PbHgSe$_2$ in #12; DFT-r2SCAN; ΔE$_f$ -0.4 eV atom⁻¹
ZrW$_3$O$_8$ in #8; DFT-HSE06; computed band gap E$_g$ 0.0 eV
MgZnSSe in #6, -0.8% equibiaxial strain in (001); DFT (LDA); computed band gap E$_g$ 1.9 eV
FeTi2Si2 in Immm, +3% shear strain between [001] and [010]; DFT-r2SCAN; average DOS within approximately ±0.2 eV of the Fermi level 0.686 states/eV per atom; strain energy 5.225 meV atom⁻¹; shearing stress (τ) 4.062 GPa
CuIn$_4$AlTe$_8$ in #111; PET-OMat-S (machine-learned potential); isotropic shear modulus μ (Hill approximation) 13.44 GPa; Young's modulus (Voigt–Reuss–Hill average) 33.77 GPa; C11 34.32 GPa; C12 16.25 GPa; C13 18.23 GPa; C33 33.81 GPa
Mn$_3$Sb in #63; DFT-r2SCAN; net magnetic moment μ 2.9 μ_B/atom
Fe$_3$Co$_3$Cu$_4$ in #156; DFT-r2SCAN; ΔE$_f$ 0.1 eV atom⁻¹
CoSnF$_6$ in #148; DFT-PBEsol; net magnetic moment μ 0.4 μ_B/atom
WSnSe$_4$ in #8; rVV10; average DOS within approximately ±0.2 eV of the Fermi level 0.432 states/eV per atom
Ga$_3$AlN$_2$As$_2$ in #6, +2% equibiaxial strain in (001); DFT-PBEsol; V/N 17 Å³ per atom
NbPt2 in Fd-3m; DFT-r2SCAN; density 16.19 g/cc; avg. NN distance r$_{NN}$ 2.746 Å; lattice parameter along the a axis 7.345 Å; average of the 6 shortest interatomic distances from the Pt site 2.597 Å
Tl2PbGe2Te4 in C2/m; SevenNet-0 (machine-learned potential) (remark: without LO-TO splitting); highest optical phonon frequency at Γ 155 cm⁻¹
ScLiAlSn in #47; HSE12s; average DOS within approximately ±0.2 eV of the Fermi level 0.230 states/eV per atom; mean Fermi velocity ⟨v$_F$⟩ 8.044 10⁵ m/s; isotropic shear modulus μ (Hill approximation) 55.12 GPa; Young's modulus (Voigt–Reuss–Hill average) 129.5 GPa; polycrystalline Poisson's ratio ν (Hill average) 0.175; longitudinal sound velocity v$_l$ (polycrystalline) 5.699 km s⁻¹
Pt in #225, -3.6% strain along the [001] axis, no transverse cell relaxation; DFT (LDA); computed band gap E$_g$ 0.0 eV [experiment: unstrained Pt (Fm-3m): band gap = 0 eV (a metal, no gap)]
Rh2O3(II)-type Fe2O3 in Pbcn, +1% uniaxial strain along [100], other dimensions held; DFT-PBEsol; computed band gap E$_g$ 0.0 eV [experiment: unstrained Fe2O3 (α, R-3c): band gap = 2.2 eV (pure)]
MnIn$_{12}$ in #204, under 3 GPa; DFT (LDA); average DOS within approximately ±0.4 eV of the Fermi level 0.521 states/eV per atom; spin polarization near E$_F$ -18.89 %; largest on-site spin moment 3.223 μB
Pb2SnHg2S5 in R3m; SevenNet-l3i5 (machine-learned potential); ΔE$_f$ -0.3 eV atom⁻¹
In$_2$PbC in #194; PET-OMAD-S (machine-learned potential); compression modulus 62 GPa
RuIrCu$_3$Al$_5$ in #8; BEEF-vdW (remark: doubtful: it includes the strain energy of another functional's geometry); ΔE$_f$ -0.4 eV atom⁻¹
VCoGe in #129; WC; average DOS within approximately ±0.2 eV of the Fermi level 0.362 states/eV per atom; isotropic shear modulus μ (Hill approximation) 54.14 GPa; Young's modulus (Voigt–Reuss–Hill average) 146.5 GPa; C11 266.6 GPa; C12 134.2 GPa; C13 101.9 GPa
Si$_5$C$_3$ in #115; TM (remark: doubtful: it includes the strain energy of another functional's geometry); ΔE$_f$ 0.8 eV atom⁻¹
NbWMoS$_6$ in #156; HSEsol+SOC; computed band gap E$_g$ 0.0 eV
W2MoS2Se2Te2 in P3m1, +3% biaxial strain in the (0001) plane; r²SCAN+D3(BJ); 589 nm reflectivity 37.72 %; real refractive index (589 nm) 3.910; 589 nm extinction coefficient 1.002; real refractive index (193 nm) 1.726; 193 nm extinction coefficient 1.917
Ca$_2$PtRhSi$_2$ in #11, +0.75% equibiaxial strain in (001); PET-OMat-S (machine-learned potential); V/N 20 Å³ per atom
Rb$_3$CrTe$_4$ in #217; DFT-HSE06; computed band gap E$_g$ 0.0 eV
Pd$_3$NiSn$_2$Sb$_6$ in #148, in the unit cell of Pd$_3$AuSn$_2$Sb$_6$; AM05; average DOS within approximately ±0.4 eV of the Fermi level 0.465 states/eV per atom
BaSr$_2$AlO$_4$F in #140, -2.4% equibiaxial strain in (110); r²SCAN+D3(BJ)-ATM; V/N 14 Å³ per atom
Rb3SbSeTe3 in R3m; DFT-PBEsol; directionally averaged hole effective mass (harmonic mean) 1.004 m0; C11 15.35 GPa; C12 8.75 GPa; C13 8.36 GPa; C33 20.45 GPa
CoPt4Zn in P4/mmm; DFT-HSE06 (remark: doubtful: it includes the strain energy of another functional's geometry); ΔE$_f$ -0.4 eV atom⁻¹
NaInHfF$_6$ in #149; BLYP; electron effective mass 0.74 m0
Pb$_3$MgSe$_4$ in #166, under uniaxial strain of -1.5% in the [1-100] direction; GFN1-xTB (tight binding); strain energy 1.050 meV atom⁻¹; tension-positive uniaxial stress -0.921 GPa
Ba$_2$RhPdSn$_4$ in #38, +3% equibiaxial strain in (100); DFT-r2SCAN; computed band gap E$_g$ 0.0 eV